{"compound": "Al11NiTi4", "space_group": "P4mm", "method": "DFT (PBE)", "a-axis lattice constant [Å]": 3.897, "lattice parameter c [Å]": 16.31}
{"compound": "N2Sr", "space_group": "I4/mmm", "method": "DFT (PBEsol)", "V/N [Å3/atom]": 14.8}
{"compound": "B2Ir2Zn", "space_group": "I4/mmm", "system": "-3.6% equibiaxial strain in (001), other strain components zero", "method": "WC", "strain energy per atom [meV per atom]": 57.01}
{"compound": "CuO2", "space_group": "Fd-3m", "system": "biaxially strained by +1% in the (001) plane", "method": "DFT (PBE)", "net magnetic moment μ [Bohr magnetons per atom]": 0.33}
{"compound": "SbVTe4", "space_group": "Pmn21", "system": "-2% biaxial strain in the (001) plane", "method": "PBE+D3(BJ)", "a-axis lattice constant [Å]": 3.535, "b [Å]": 6.314, "lattice parameter c [Å]": 13.98, "density [g/cm3]": 7.272, "mean distance to the closest neighbouring atom [Å]": 2.772, "smallest first-neighbour distance of tellurium [Å]": 2.705}
{"compound": "Ge2PbSn", "space_group": "Cm", "method": "DFT (PBEsol)", "electronic DOS in a window of about ±0.4 eV centered on the Fermi energy [states/eV per atom]": 0.147}
{"compound": "InGa2Al3As6", "space_group": "Pm", "method": "DFT (PBEsol)", "smallest first-neighbour distance of indium [Å]": 2.579, "largest In–ligand distance in the first coordination shell [Å]": 2.607}
{"compound": "ordered Ba0.5Sr0.5RuO3", "space_group": "Amm2", "system": "+0.5% [100] uniaxial strain", "method": "SevenNet-0 (machine-learned potential)", "strain energy per atom [meV per atom]": 0.169, "tension-positive uniaxial stress [GPa]": 0.815}
{"compound": "BH2O3RbZn2", "space_group": "R32", "system": "using the RbZn2BO3F2 cell parameters", "method": "DFT (r2SCAN)", "remark": "doubtful", "directionally averaged hole effective mass (harmonic mean) [mₑ]": 3.862}
{"compound": "AsCaCdCl", "space_group": "Pmm2", "system": "under 1 GPa pressure", "method": "DFT (r2SCAN)", "V/N [Å3/atom]": 24.5}
{"compound": "PbSe", "system": "nanosheet", "method": "GFN1-xTB (tight binding)", "lowest zone-centre optic mode frequency (negative when imaginary) [1/cm]": 42.53}
{"compound": "Bi2Te2S", "system": "sheet", "method": "DFT (PBEsol)", "calculated direct band gap [eV]": 1.249}
{"compound": "GaSc4InN6", "space_group": "C2/m", "method": "PET-OMAD-S (machine-learned potential)", "remark": "without LO-TO splitting", "highest Γ-point phonon frequency [1/cm]": 621}
{"compound": "GeN4Si2", "space_group": "P2_1/m", "system": "biaxially strained by +0.5% in the (010) plane", "method": "DFT (PBEsol)", "me* [mₑ]": 0.43}
{"compound": "3R-S2Ta", "space_group": "R3m", "system": "under 0.5 GPa pressure", "measured": "S2Ta (Fmm2) at ambient pressure: volume 35.06 Å³/atom (diffraction)", "method": "r2SCAN+rVV10", "V/N [Å3/atom]": 19.4}
{"compound": "ordered HgS0.5Te0.5", "space_group": "P-4m2", "system": "biaxially strained by +1% in the (001) plane", "method": "MACE-MPA-0 (machine-learned potential)", "strain energy per atom [meV per atom]": 0.741, "avg. in-plane stress (+ = tension) [GPa]": 0.374}